Simulation summary

r²SCAN predicts that ordered Zr0.75Ti0.25N in R-3m has a formation energy from the elements of -1.90 eV per atom.

r²SCAN+rVV10 predicts that V5KTe8 in C2/m has a largest local moment of 2.07 μB, a magnetization of 0.32 T, an absolute spin polarisation at the Fermi level of 94 % and a ferromagnetic stabilization energy relative to the lowest competing magnetic order of 16 meV per magnetic atom.

r²SCAN predicts that Al2Ni6Dy3 in Im-3m has a bulk modulus B0 of 110 GPa.

r²SCAN predicts that Tb3Se4 in I-43d has a mean atomic volume of 23.5 Å³ per atom. When it is measured, the volume is 23.60 Å³/atom (diffraction).

HSE06 gives SnGa4Sb2Se in I-4 a calculated direct gap Eg^dir of 0.50 eV.

r²SCAN with spin-orbit coupling gives MgAgAs-type SnAuSc a fraction of the CBM spin texture along a single axis (r2SCAN) of 50 %, an overall proportion of CBM spin polarization along one axis from r2SCAN of 33 % and a valley splitting Δv of the valence band edge at the r²SCAN level of 0.000 meV.

r²SCAN predicts that TiNi4GeO8 in F-43m has a calculated band gap of 2.33 eV.

r²SCAN+U predicts that Fe4SrBaO7 in Cc has a calculated band gap of 1.73 eV.

r²SCAN+DMFT at 600 K with a fixed double counting, paramagnetic predicts that Ni2GdB2 in I4/mmm (double counting: fixed, bands: r2scan, kelvin: 600) has a calculated paramagnetic-phase band gap from dynamical mean-field theory of 0.0 eV, a ratio of the DMFT effective mass to the band mass of 1.12, a largest long-lived local moment along one axis in paramagnetic DMFT of 0.07 μB and a highest DMFT-calculated instantaneous local moment along the quantization axis of 1.06 μB.

r²SCAN gives ordered CuTe0.5S0.5 in Pca21 a shear modulus of 28 GPa and a modulus of elasticity of 74 GPa.

r²SCAN predicts that ZnLaSbO in P4/nmm has a ρ_calc of 6.62 g/cm³, an energy relative to competing phases of -70 meV/atom and a cohesive energy of the solid of 4.64 eV per atom.

HSE06 predicts that yttrium indium oxide in Pm-3m has a formation energy from the elements of -1.97 eV per atom.

r²SCAN gives the (010) ZnPd5Mn2 surface in Pbam a vacuum work function of 4.40 eV.

r²SCAN gives CuMn3La2Ge4 in P-4m2 (remark: the magnetic order is undecided) a net spin moment of 0.00 μB per atom.

r²SCAN+rVV10 gives the (331) surface of CsK2Sb in Fm-3m a γ_surf of 0.36 J/m2.

r²SCAN, at 300 K with vibrations predicts that Ni20Zr6P13 in P-6 has a vibrationally corrected r²SCAN volume at 300 K of 12.51 Å³ per atom. Experiment gives Ni20Zr6P13 (P-6) a volume of 12.54 Å³/atom (diffraction).